{"compound": "CuSn₃O₄", "space_group": "I4mm, #107", "method": "r2SCAN+D3(BJ)", "V/N [Å³ per atom]": 17}
{"compound": "delafossite CuGaO2", "space_group": "R-3m", "method": "r²SCAN", "V/N [Å³ per atom]": 11, "measured": "volume 11.32 Å³/atom (diffraction)"}
{"compound": "Co₄BC", "space_group": "Fdd2, #43", "method": "r2SCAN+rVV10", "V/N [Å³ per atom]": 9}
{"compound": "AgSnGe₂Te₄", "space_group": "P2/m, #10", "method": "r²SCAN", "V/N [Å³ per atom]": 27}
{"compound": "Mg2GeO4", "space_group": "P-3m1", "method": "r²SCAN", "V/N [Å³ per atom]": 11, "measured": "Mg2GeO4 (Fd-3m): volume 10.01 Å³/atom (diffraction)"}
{"compound": "LiPoSeS", "space_group": "F222", "method": "PET-MAD-S 1.6 (machine-learned potential)", "V/N [Å³ per atom]": 24}
{"compound": "K₃Ag₃SbAs", "space_group": "R3m, #160", "method": "LDA", "V/N [Å³ per atom]": 27}
{"compound": "Ca₂MgPt₂", "space_group": "Immm, #71", "method": "PET-OMat-S (machine-learned potential)", "V/N [Å³ per atom]": 22}
{"compound": "Fe", "space_group": "Fm3̄m, #225", "method": "GGA-PBEsol", "V/N [Å³ per atom]": 10, "measured": "Fe (Im-3m): volume 11.64 Å³/atom (10 K, diffraction)"}
{"compound": "Ti2FeIr2PdZn2", "space_group": "P-4m2", "method": "GGA-PBEsol", "V/N [Å³ per atom]": 13}
{"compound": "BaO", "space_group": "P6₃/mmc, #194", "method": "r2SCAN+D3(BJ)-ATM", "V/N [Å³ per atom]": 25}
{"compound": "ordered BaS₀.₂₅Se₀.₇₅", "space_group": "R3̄m, #166", "method": "GGA-PBEsol", "V/N [Å³ per atom]": 34}
{"compound": "TiInAl₂N₄", "space_group": "Pm, #6", "method": "GGA-PBEsol", "V/N [Å³ per atom]": 12}
{"compound": "CuSbSe", "space_group": "Pnma, #62", "method": "MACE-MPA-0 (machine-learned potential)", "V/N [Å³ per atom]": 26}
{"compound": "Hf5S7Se3", "space_group": "Cm", "method": "rVV10", "V/N [Å³ per atom]": 24}
{"compound": "ordered Ta₀.₅Nb₁.₅S₅", "space_group": "P1, #1", "method": "GGA-PBEsol", "V/N [Å³ per atom]": 20}
{"compound": "Cu₃Au₅", "space_group": "Amm2, #38", "method": "EAM (force field)", "V/N [Å³ per atom]": 15}
{"compound": "Fe2Co3Ir7", "space_group": "Cmmm", "method": "HSEsol", "V/N [Å³ per atom]": 13}
{"compound": "Sr₂Pt₂InSn₃", "space_group": "Cm, #8", "method": "GGA-PBEsol", "V/N [Å³ per atom]": 24}
{"compound": "Mn₃Fe", "space_group": "P6₃/mmc, #194", "method": "MEAM (force field)", "V/N [Å³ per atom]": 12}
{"compound": "CoAg₂Al₂", "space_group": "R3m, #160", "method": "r²SCAN", "V/N [Å³ per atom]": 15}
{"compound": "AuAg", "space_group": "Pmma, #51", "method": "AM05", "V/N [Å³ per atom]": 17}
{"compound": "SrLaAg₂Ge₂", "space_group": "P3̄m1, #164", "method": "GGA-PBEsol", "V/N [Å³ per atom]": 24}
{"compound": "Y2Pt10AlGa3", "space_group": "Amm2", "method": "PET-OMAD-S (machine-learned potential)", "V/N [Å³ per atom]": 16}